At the GGA-PBE level, Ag2 Ca1 P2 in #139 shows an electronic density of states near the Fermi level (within about 0.4 eV) of 0.326 states/eV per atom.
According to WC, the Bi_Mo defect (site 1 of 2) in C1 Mo2 N3 Ta2 in #156 (25% Bi) has an electronic density of states near the Fermi level (within about 0.4 eV) of 0.369 states/eV per atom.
At the r2SCAN meta-GGA level, the (110) surface of TiCo in Pm-3m (8.3 Å film) (remark: doubtful) shows a calculated E_g of 0.00 eV. Measurements on bulk TiCo (Pm-3m) find a band gap of 0 eV (a metal, no gap).
At the PBE+D3(BJ) level, RbLuOS in R3m shows an average electron effective mass of 0.37 m₀.
According to revPBE, the (100) facet of C1 Ge1 Si2 in #31 (10.1 Å film) has an ionization energy of 4.68 eV.
At the vdW-DF-C09 level, iridium (Ir) shows an electronic density of states near the Fermi level (within about 0.2 eV) of 0.911 states/eV per atom and an average band velocity magnitude at E_F of 7.976 10⁵ m/s.
According to GGA-PBE, a two-dimensional crystal of β-anhydrous magnesium chloride in #164 (2 layers) has a calculated E_g of 5.94 eV. When bulk MgCl2 (R-3m) is measured, the band gap is 7.5 eV (estimated from Cl K X-ray emission and absorption spectra).
At the GGA-PBE level, beta-cobalt metal shows a magnetization M of 1.61 μ_B/atom. When Co (Fm-3m) is measured, the saturation moment per atom is 1.7 μB (fcc, approximate value).
At the GGA-PBE level, the V_Al^{0} defect (6-fold site) in theta-aluminum(III) oxide in #12 (30-atom cell, Al-rich) shows an energy of formation of 12.18 eV.
At the PET-OMAD-S+D3(BJ) (machine-learned potential) level, 2H-cadmium diiodide shows a heat of formation of -0.88 eV per atom. Measurements on CdI2 (P-3m1) find a formation enthalpy of -48 kcal/mol, or -0.694 eV/atom (CdI2 type, 298 K).
At the GGA-PBE level, MoRu in Pm-3m shows a magnetization M of 0.31 μ_B/atom.
At the DFT-LDA level, Ba6PbSnO2 in P4/mmm shows a volume of 30.8 Å^3/atom.